When 2H β-GaSe is calculated with PBE+D3(BJ), the calculated Eg (direct) is 0.846 eV. Measurements on it find a smallest direct gap of 1.97 eV (powder, diffuse reflectance). When HfZr2SnS8 (space group I-4) (at 1 GPa) is calculated with PET-MAD-S 1.6 (machine-learned potential), the average volume per atom is 20.8 Å^3/atom. When MgHgS2 (space group R3m) (+3% biaxial strain in the (0001) plane, other dimensions held) is calculated with vdW-DF-cx, the strain-induced change in total energy is 17.45 meV atom⁻¹ and the average of the two in-plane principal stresses (tension taken as positive) is 3.561 GPa. When CaMg2Bi2 (space group P-3m1) (-4.5% uniaxial strain along [11-20]) is calculated with WC, the average volume per atom is 29.3 Å^3/atom. In the lab, unstrained CaMg2Bi2 (P-3m1) shows a volume of 29.57 Å³/atom (173 K, diffraction). When TaWN2 (space group P-3m1) is calculated with PBE, the mass per unit volume is 15.49 g cm⁻³, the average nearest-neighbor distance is 2.208 Å, the a-axis length is 2.883 Å, the lattice parameter c is 5.849 Å and the average W-site bond length (6 nearest neighbors) is 2.201 Å. We ran WC on a sheet of MnBi2Te4 and found that its ionization potential is 4.85 eV. When FeNiSi (space group Pnma) is calculated with PBE, the calculated band gap on the k-point mesh, which may exceed the true gap (0 if below 0.1 eV) is 0.00 eV. We ran HSE06@PBE on Si2GeO6 (space group C222) (+2% biaxial strain in the (100) plane) and found that its calculated Eg is 6.32 eV. When Zr3TiPt4Si4 (space group Pm) (+2% biaxial strain in the (001) plane) is calculated with PBEsol (remark: doubtful: the average over energy may be far from the value at the Fermi level itself, and can even change the other way), the near-Fermi-level density of states (DOS, window half-width ≈ 0.4 eV) is 0.368 states/eV per atom. When Ag4ClI3 (space group P3m1) (+1.5% shear strain between [1-100] and [0001]) is calculated with HSE06@PBE, the calculated Eg is 2.04 eV. We ran PBE on HfTiO4 (space group P-4m2) (on the lattice of HfSnO4) and found that its lowest ω_opt(Γ) (< 0 if imaginary) is -146.8 cm-1. When WNi (space group R-3m) is calculated with SevenNet-l3i5 (machine-learned potential), the formation energy from the elements is 0.13 eV/atom. When AuCuSn2 (space group Pmma) is calculated with r²SCAN (remark: doubtful: it includes the strain energy of another functional's geometry), the formation energy from the elements is -0.05 eV/atom. When ScInGa2O6 (space group Cm) (+1% biaxial strain in the (001) plane) is calculated with PBEsol, the average volume per atom is 12.2 Å^3/atom. When MnFe2 (space group P-3m1) (+1.5% biaxial strain in the (0001) plane, other dimensions held) is calculated with PBE, the average nearest-neighbor distance is 2.428 Å, the minimum distance from Mn to its nearest neighbors is 2.428 Å and the d_max from Mn to its first coordination shell is 2.487 Å. We ran r²SCAN on CoAgSi2 (space group Pmc21) (-1% biaxial strain in the (100) plane) and found that its near-Fermi-level density of states (DOS, window half-width ≈ 0.2 eV) is 0.341 states/eV per atom. When GaAlP2 (space group P-4m2) (+1.5% biaxial strain in the (001) plane, other dimensions held) is calculated with RPBE, the strain-induced change in total energy is 5.149 meV atom⁻¹ and the average of the two in-plane principal stresses (tension taken as positive) is 2.467 GPa. When W2Si3C5 (space group I-4m2) is calculated with r²SCAN, the average volume per atom is 11.4 Å^3/atom. We ran PBE on WMo (space group Cmme) and found that its a-axis length is 3.169 Å, its lattice constant b is 4.489 Å, its lattice parameter c is 8.980 Å, its mass per unit volume is 14.55 g cm⁻³, its average nearest-neighbor distance is 2.743 Å and its minimum distance from Mo to its nearest neighbors is 2.738 Å. We ran r2SCAN+rVV10 on ScB2N3 (space group P6_3/mcm) (on the lattice of AlB2N3) and found that its calculated Eg (direct) is 1.166 eV. We ran PBE+D3(BJ) on PbSiP2 (space group P3m1) (at 4 GPa) and found that its lowest ω_opt(Γ) (< 0 if imaginary) is 39.30 cm-1. When α-Si3N4 is calculated with HSE06@PBE, the calculated Eg (direct) is 6.162 eV. When Si3N4 (P31c) is measured, the optical gap is 5.6 eV (powder, diffuse reflectance edge). When cubic CsPbF3 (space group Pm-3m) (-1% biaxial strain in the (001) plane) is calculated with r²SCAN, the average volume per atom is 21.8 Å^3/atom. As measured, unstrained CsPbF3 (Pm-3m) has a volume of 22.12 Å³/atom (diffraction). We ran PBEsol on Y2MgSe4 (space group P3m1) (at 1.5 GPa) and found that its a-axis length is 4.615 Å, its lattice parameter c is 11.80 Å, its mass per unit volume is 3.951 g cm⁻³, its average nearest-neighbor distance is 2.597 Å and its mean first-shell distance ⟨R⟩ for the Mg site is 2.431 Å.